crystal	space group	system	method	remark	result	measured
Hf₂AlN (hafnium aluminum nitride)	R3̄m	-	DFT-PBEsol	-	average volume per atom 15.4 Å3/atom	-
ordered InAs₀.₅Sb₀.₅	R3m	-	DFT-PBEsol	-	formation enthalpy -0.11 eV/atom	-
rhombohedral Ba₂BiSbO₆	-	+1% biaxial strain in the (0001) plane	DFT (r2SCAN)	-	average volume per atom 15.9 Å3/atom	unstrained Ba2BiSbO6 (R-3): volume = 15.66 Å³/atom (diffraction)
K₂S₃ (potassium sulfide)	Cmc2₁	+1.6% uniaxial strain along [100]	DFT-PBEsol	without LO-TO splitting	top zone-centre optical mode 449 cm-1	-
NaBa2O6I	Fm-3m	-	MACE-MPA-0 (machine-learned potential)	-	average volume per atom 15.2 Å3/atom	-
Ga₄SnSb₂Te	Fmm2	+2.4% biaxial strain in the (001) plane	DFT (r2SCAN)	-	average volume per atom 30.2 Å3/atom	-
CdWN₂ (cadmium tungsten nitride)	P6₃/mmc	-	DFT (LDA)	doubtful: it includes the strain energy of another functional's geometry	formation enthalpy -0.36 eV/atom	-
CuAgS₃ (copper silver sulfide)	C2	-	DFT (r2SCAN)	-	ρ_calc 4.630 g/cm^3; mean NN distance 2.277 angstrom; lattice parameter a 10.95 angstrom; b lattice parameter 4.208 angstrom; length of lattice vector c 9.611 angstrom; β angle of the conventional unit cell 119.9 deg	-